First-principles data

We ran PET-MAD-S 1.6 (machine-learned potential) on 3C-SiC [F4̄3m, no. 216] (+0.5% biaxial strain in the (001) plane) and found that its volume is 10.4 Å³ per atom. Experimentally, unstrained SiC (F-43m) has a volume of 10.35 Å³/atom (diffraction).

When ordered W₀.₅Mo₀.₅Se₂ [P6̄m2, no. 187] (+2% biaxial strain in the (0001) plane) is calculated with rev-vdW-DF2, the volume is 21.2 Å³ per atom.